DFT results

Bi2SSeTe (space group #160) by HSE06+D3(BJ) => computed minimum direct band gap 0.537 eV
Cd2Ta2O7 (space group Fd-3m), +3% biaxial strain in the (110) plane by PBEsol => computed minimum direct band gap 2.131 eV
GaAlAsSb (space group #156) by PBE+D4 => computed minimum direct band gap 0.290 eV
Li2TaNbO6 (space group I4mm), +1.5% biaxial strain in the (001) plane by BLYP => computed minimum direct band gap 1.822 eV
K4ZnP2 (space group #166) by HSE06@PBE => computed minimum direct band gap 1.686 eV
GaAlPAs (space group #160) by HSE06@PBE => computed minimum direct band gap 2.116 eV
ZrWO5 (space group #107) by HSE06@PBE => computed minimum direct band gap 3.187 eV
LaYNb2O8 (space group #5), [100], [010] shear strain component = +2.25% by PBE => computed minimum direct band gap 3.720 eV
cubic perovskite BaTiO3 by HSE06 => computed minimum direct band gap 3.224 eV [experimental value: band gap = 3.41 eV (thermal gap from high-temperature equilibrium conductivity (above 600 C), conductivity minimum vs PO2)]
cubic CsPbF3 (space group Pm-3m), +0.75% biaxial strain in the (001) plane by mBJ => computed minimum direct band gap 3.969 eV
Cs2Sn2Cl3Br3 (space group #99), +0.8% (110) biaxial strain by PBEsol => computed minimum direct band gap 0.798 eV [experimental value: unstrained CsSnCl1.5Br1.5 (alloy, Pm-3m): band gap = 2.26 eV (diffuse reflectance)]
Ti4Se4TeS3, sheet by HSE06 => computed minimum direct band gap 0.170 eV